First-principles data

According to r2SCAN+SOC, Ta2MoSi2 [P4/mbm, No. 127] has a volume of 15.2 Å³/atom.
At the MACE-MPA-0 (machine-learned potential) level, Mn2P [I4/mcm, No. 140] shows a volume of 10.9 Å³/atom. In the lab, Mn2P (P-62m) shows a volume of 12.26 Å³/atom (diffraction).
According to OFR2, ordered Mg0.25Hg0.75S [R3m, No. 160] has a volume of 24.9 Å³/atom.
According to r²SCAN, LuBiO2 [R-3m, No. 166] (uniaxial strain ∥ [0001]: +1.5%) has a volume of 17.8 Å³/atom.
According to SevenNet-0 (machine-learned potential), Na2MgCuF6 [R3, No. 146] has a volume of 12.4 Å³/atom.
At the HSE06+D3 level, C2H12F6N6Ti [C2/m, No. 12] (-1.2% isotropic strain within the (001) plane) shows a volume of 9.5 Å³/atom.
According to GGA-PBEsol, Ge3Sn2Se5 [I4/mmm] has a volume of 23.7 Å³/atom.
At the r2SCAN+D4 level, CGa4Cl6O [R3m, No. 160] (under an applied pressure of 1 GPa) shows a volume of 23.9 Å³/atom.
At the HSEsol level, IrGe [Pnma, No. 62] shows a volume of 15.1 Å³/atom. Experimentally, it has a volume of 15.37 Å³/atom (diffraction).
At the r²SCAN level, Zr3AlP [Cmcm] shows a volume of 20.6 Å³/atom.
According to PET-OMAD-S (machine-learned potential), Nb2Mo5 [C2/m, No. 12] (+1.5% isotropic strain within the (001) plane) has a volume of 16.1 Å³/atom.
At the SevenNet-l3i5 (machine-learned potential) level, BaSrRh2O6 [P3m1, No. 156] shows a volume of 14.8 Å³/atom.
At the SevenNet-0 (machine-learned potential) level, AlB2 [P6/mmm, No. 191] (uniaxial strain ∥ [11-20]: +1%) shows a volume of 8.6 Å³/atom.
According to r²SCAN, Pt4Zn3Al [I4/mmm, No. 139] has a volume of 14.2 Å³/atom.
According to MACE-MPA-0 (machine-learned potential), Cu3AsSeS3 [Cm] has a volume of 19.4 Å³/atom.
According to GGA-PBEsol, PtPd3Fe4 [I4/mmm, No. 139] (non-spin-polarized) has a volume of 12.3 Å³/atom.